| compound | space group | method | remark | volume [Å³ per atom] | measured |
|---|---|---|---|---|---|
| tetragonal ZrHfSi2Bi2 | #99 | DFT-PBEsol | - | 21 | - |
| 3R-NbSe2 | - | rev-vdW-DF2 | - | 22 | volume 21.62 Å³/atom (diffraction) |
| hexagonal MoZn3 | #194 | DFT-PBEsol | - | 14 | - |
| orthorhombic RbCuO2 | #63 | SevenNet-l3i5 (machine-learned potential) | - | 20 | volume 19.50 Å³/atom (diffraction) |
| trigonal RaCoO6At | #149 | PET-MAD-S 1.6 (machine-learned potential) | - | 15 | - |
| tetragonal Hf2Nb2Zn | #139 | PET-OMAD-S (machine-learned potential) | - | 18 | - |
| Hg2SnSiAs4 | I-4 | MACE-MPA-0+D3(BJ) (machine-learned potential) | - | 26 | - |
| orthorhombic La8IrRuZn6 | #65 | DFT-r2SCAN | - | 25 | - |
| tetragonal BaPdGeSi2 | #107 | rev-vdW-DF2 | - | 21 | - |
| monoclinic TiCo8 | #12 | DFT-r2SCAN | doubtful | 11 | - |
| monoclinic Pd7SnPb7 | #6 | PET-MAD-S 1.6 (machine-learned potential) | - | 22 | - |
| VNi | P4/mmm | PET-OMat-S (machine-learned potential) | - | 12 | - |